Simulation summary

Crystal, Symmetry, Method, Result, experimental value
MgHgSe₂, I4̄2d, QSGW with the vertex, quasiparticle band gap from QSGW including vertex corrections 2.26 eV; minimum direct band gap from QSGW with vertex corrections 2.26 eV, -
Ba₂ZnO₃, C2/c, QSGW with the vertex, quasiparticle band gap from QSGW including vertex corrections 5.97 eV; minimum direct band gap from QSGW with vertex corrections 5.97 eV, -
CuSc₅S₈, F4̄3m, QSGW with the vertex, quasiparticle band gap from QSGW including vertex corrections 2.22 eV; minimum direct band gap from QSGW with vertex corrections 2.22 eV, -
tetragonal rutile stannic oxide, -, QSGW with the vertex, quasiparticle band gap from QSGW including vertex corrections 4.10 eV; minimum direct band gap from QSGW with vertex corrections 4.10 eV, band gap 3.7 eV (n-type)
Al₂MoO₆, P4₂/mnm, QSGW with the vertex, quasiparticle band gap from QSGW including vertex corrections 3.21 eV; minimum direct band gap from QSGW with vertex corrections 3.21 eV, -
Zn2Al2S5, C2, QSGW with the vertex, quasiparticle band gap from QSGW including vertex corrections 4.82 eV; minimum direct band gap from QSGW with vertex corrections 4.82 eV, -
cubic barium tin oxide, Pm3̄m, QSGW with the vertex, quasiparticle band gap from QSGW including vertex corrections 3.85 eV; minimum direct band gap from QSGW with vertex corrections 4.24 eV, "band gap 3.1 eV (perovskite), smallest direct gap 3.5 eV (cubic perovskite, approximate)"
magnesium germanium arsenide, I4̄2d, QSGW with the vertex, quasiparticle band gap from QSGW including vertex corrections 1.86 eV; minimum direct band gap from QSGW with vertex corrections 1.86 eV, -
Sc₂HfO₅, Pnma, QSGW with the vertex, quasiparticle band gap from QSGW including vertex corrections 5.86 eV; minimum direct band gap from QSGW with vertex corrections 5.86 eV, -
calcium pyrotantalate, C2/m, QSGW with the vertex, quasiparticle band gap from QSGW including vertex corrections 8.15 eV; minimum direct band gap from QSGW with vertex corrections 8.32 eV, -
Hg₃GeO₄, P1, QSGW with the vertex, quasiparticle band gap from QSGW including vertex corrections 3.39 eV; minimum direct band gap from QSGW with vertex corrections 3.98 eV, -
chalcopyrite silver aluminum diselenide, I4̄2d, QSGW with the vertex, quasiparticle band gap from QSGW including vertex corrections 2.91 eV; minimum direct band gap from QSGW with vertex corrections 2.91 eV, "band gap 2.7 eV (powder, diffuse reflectance), band gap 2.55 eV"
CaO₃, Aea2, QSGW with the vertex, quasiparticle band gap from QSGW including vertex corrections 6.91 eV; minimum direct band gap from QSGW with vertex corrections 6.91 eV, -
Ag₂MgGeO₄, I4̄, QSGW with the vertex, quasiparticle band gap from QSGW including vertex corrections 3.31 eV; minimum direct band gap from QSGW with vertex corrections 3.50 eV, -
CaZn₇O₈, P3m1, QSGW with the vertex, quasiparticle band gap from QSGW including vertex corrections 4.40 eV, -
Ca2AsI, R-3m, QSGW with the vertex, quasiparticle band gap from QSGW including vertex corrections 2.84 eV; minimum direct band gap from QSGW with vertex corrections 3.20 eV, -